According to MS2, C1 Nb1 P1 V1 (P-6m2) (remark: doubtful: it includes the strain energy of another functional's geometry) has a ΔEf of -0.7 eV/atom.
According to GGA-PBE, Ba2 Sn3 (Immm) has a ΔEf of -0.6 eV/atom.
At the MACE-MPA-0 (machine-learned potential) level, Mo1 Ti1 (Pm-3m) shows a ΔEf of 0.0 eV/atom.
According to r2SCAN meta-GGA, Ruddlesden–Popper Ba3Sn2O7 has a ΔEf of -2.6 eV/atom.
At the GGA-PBEsol level, CoCuIn2 (P4/mmm) (remark: not the ground state) shows a ΔEf of 0.1 eV/atom.
According to MACE-MPA-0 (machine-learned potential), ordered Sn1.5Ge1.5N4 (Imm2) has a ΔEf of 0.1 eV/atom.
According to GGA-PBEsol, Ag3 Cu1 Ni2 Sn2 (Pm) has a ΔEf of 0.0 eV/atom.
At the DFT-LDA level, TiNb (R-3m) (remark: doubtful: it includes the strain energy of another functional's geometry) shows a ΔEf of 0.2 eV/atom.
According to r2SCAN meta-GGA, Si1 V1 (F-43m) has a ΔEf of 1.0 eV/atom.
At the GGA-PBEsol level, Ba2BiNbO6 (P4/mmm) (remark: doubtful: it includes the strain energy of another functional's geometry) shows a ΔEf of -2.4 eV/atom.
At the GGA-PBEsol level, ordered Hg0.5Zn0.5S0.75Se0.25 (Pm) (remark: doubtful: it includes the strain energy of another functional's geometry) shows a ΔEf of -0.4 eV/atom.
At the GGA-PBEsol level, C6 Si5 Ta1 (P3m1) (remark: doubtful: it includes the strain energy of another functional's geometry) shows a ΔEf of -0.1 eV/atom.
According to WC, BaMoP2O8 (C2/m) (remark: doubtful: it includes the strain energy of another functional's geometry) has a ΔEf of -2.4 eV/atom.
At the GGA-PBE level, ScZnGaO4 (R3m) shows a ΔEf of -2.4 eV/atom.
According to PBE+U, K2 Mn3 O4 (C2/c) has a ΔEf of -1.8 eV/atom.
According to GGA-PBEsol, Al7 Si1 (P4/mmm) has a ΔEf of 0.0 eV/atom.
According to r2SCAN meta-GGA, Hf1 Si4 V1 W2 (Pm) has a ΔEf of -0.2 eV/atom.
According to r2SCAN meta-GGA, ordered Ag3OCl0.5Br0.5 (P4/mmm) (remark: doubtful: it includes the strain energy of another functional's geometry) has a ΔEf of -0.3 eV/atom.
According to PET-MAD-S 1.6 (machine-learned potential), As1 In6 N5 (Cm) has a ΔEf of 0.0 eV/atom.
According to MACE-MPA-0 (machine-learned potential), ordered Ge0.5Sn0.5O2 (Pmn21) has a ΔEf of -1.8 eV/atom.
At the GGA-PBEsol level, Cu3 K1 Mn1 S4 (P-43m) shows a ΔEf of -0.4 eV/atom.
According to GGA-PBEsol, Cd6 S2 Se1 Te3 (Cm) has a ΔEf of -0.4 eV/atom.
At the PET-OMAD-S (machine-learned potential) level, LuAg2In (Fm-3m) shows a ΔEf of -0.3 eV/atom.
According to GGA-PBEsol, Co2 Ge2 Ni1 Si1 (P3m1) has a ΔEf of -0.2 eV/atom.
At the PBEsol+D3(BJ) level, Cu1 Li1 S1 (F-43m) shows a ΔEf of -0.8 eV/atom.
According to r2SCAN meta-GGA, Co2 Ni1 Ru1 Si8 (C2/m) has a ΔEf of -0.4 eV/atom.
At the GGA-PBEsol level, Al5 As6 Ga1 (Pm) shows a ΔEf of -0.4 eV/atom.
At the MS2 level, B1 ZrN (remark: doubtful: it includes the strain energy of another functional's geometry) shows a ΔEf of -1.9 eV/atom. Measurements on ZrN (Fm-3m) find a formation enthalpy of -365.3 kJ/mol (298 K, NIST-JANAF thermochemical tables).
At the r2SCAN meta-GGA level, ordered Sn0.5Si1.5GeC (Amm2) shows a ΔEf of 0.4 eV/atom.
At the revPBE+D3(BJ) level, Na1 S1 Sb1 Se1 (R3m) (remark: doubtful: it includes the strain energy of another functional's geometry) shows a ΔEf of -0.7 eV/atom.
At the GGA-PBEsol level, Hf3 O8 W1 (P2/m) shows a ΔEf of -3.1 eV/atom.
At the GGA-PBE level, TiZn2 (Fd-3m) (started as R32) (remark: doubtful: it includes the strain energy of another functional's geometry) shows a ΔEf of -0.2 eV/atom.